Calculated properties

FeCo6In3 (space group P21/m), (100) surface by RPBE (remark: on (100), C next to Co, O to Co and In) -> activation barrier E$_{a}$ for CO$_{2}$(ads) dissociation calculated with the RPBE functional 1.26 eV, DFT-RPBE CO$_{2}$ dissociation barrier starting from the gas-phase molecule 0.698 eV, final-state energy E$_{FS}$ for CO$_{2}$ dissociation (adjacent fragments, RPBE) -0.33 eV, CO$_{2}$ dissociation TS energy (RPBE) 0.70 eV
tetragonal copper indium aluminum telluride Cu$_{2}$InAlTe$_{4}$ (space group I$\bar{4}$, tetragonal), (110) slab by r2SCAN+rVV10 -> EA (semi-local DFT) 3.75 eV, semilocal IP 4.91 eV
Ta3Te4 (space group P63/m) by r2SCAN+rVV10 -> modulus of elasticity in shear 44 GPa, tensile modulus 110 GPa
Fe2P-type Pd$_{2}$Si, (11$\bar{2}$1) slab by r²SCAN -> O adsorption energy (r2SCAN) -0.022 eV, ΔE_OOH* (r2SCAN) 2.87 eV, r²SCAN adsorption energy difference ΔE_O − ΔE_OOH -2.89 eV
trigonal magnesium zinc phosphide Mg$_{2}$ZnP$_{2}$ (space group P3m1, trigonal) by HSE06 -> atomic volume 18.4 Å^3/atom
rutile SnO$_{2}$ (space group P4$_{2}$/mnm, tetragonal) by HSE06 with spin-orbit coupling where it matters, over all directions -> m$_{e}$* 0.24 m₀; vs measured: electron mass 0.3 m_e (density-of-states)
wurtzite-stannite Cu2HgGeS4 (space group Pmn21), interstitial Ni by the study of a defect in HSE06 (in r2SCAN's lattice) -> depth of the defect donor level from the conduction band edge (HSE06 hybrid functional) 0.33 eV, depth of the deepest CTL from the closest band edge (HSE06 hybrid functional) 0.33 eV
pre-perovskite PbTiO3 (space group I4/m), Al on Ti's site by r2SCAN, against HSE06's band edges -> ionisation energy of the defect's deepest level with respect to the closer band edge 0.79 eV, acceptor ionization energy 0.79 eV
monoclinic Ca$_{3}$Si$_{2}$As$_{4}$ (space group P2$_{1}$/c, monoclinic) by HSE06 -> E$_{form}$ -0.92 eV/atom
monoclinic barium titanium oxide Ba$_{2}$Ti$_{6}$O$_{13}$ (space group C2/m, monoclinic) by r2SCAN+U -> modulus of elasticity in shear 70 GPa, tensile modulus 178 GPa
orthorhombic Sr-Zn compound SrZn$_{2}$ (space group Imma, orthorhombic) by r²SCAN -> atomic volume 23.3 Å^3/atom; vs measured: volume 24.28 Å³/atom (diffraction)
rhombohedral Al$_{4}$C$_{3}$, (0001) slab by band alignment in G0W0 (on r2SCAN's bands) -> ionization energy (G0W0) 5.01 eV, depth of the G0W0 conduction band minimum below the vacuum level at the most stable surface 2.59 eV